Calculated properties

DFT-PBE gives the (11-20) surface of AgAlTe2 [R-3m] (6.1 Å film) a surface energy of 0.42 J/m2. MACE-MPA-0+D3(BJ) (machine-learned potential) gives a neutral Sb vacancy (7-fold site) in Sb2Te3 [Pnma] (40-atom cell, Te-rich) a formation energy of 1.05 eV. Experiment gives HfGeO4 (I41/a) a volume of 10.34 Å³/atom (diffraction). DFT-PBE predicts that scheelite HfGeO4 has a volume of 10.5 Å³/atom. Experiment gives bulk Au (Fm-3m) a band gap of 0 eV (a metal, no gap). WC predicts that a (111)-oriented surface of cubic Au [Im-3m, cubic] (slab thickness = 8.4 Å) has a theoretical band gap of 0.00 eV. DFT-PBEsol gives C_N (site 2 of 2) in beta-Si3N4 [P6_3/m, hexagonal] (C doping level: 6.25%) a net spin moment of the cell of 1 μB and a largest spin moment on one atom of 0.373 μB. PBE+D3(BJ) predicts that a sheet of InSe [R3m] (1 layer) has a cleavage energy of 0.31 J/m2. SCAN predicts that a (001)-oriented surface of MnP-type PtGe [Pnma, orthorhombic] (slab thickness = 12.3 Å) (remark: doubtful: it includes the strain energy of another functional's geometry) has a surface energy of 1.33 J/m2. DFT-PBE predicts that Si substituting for Sb in B2AsSb [R3m] (1 in 7) has a substitution energy of -0.63 eV.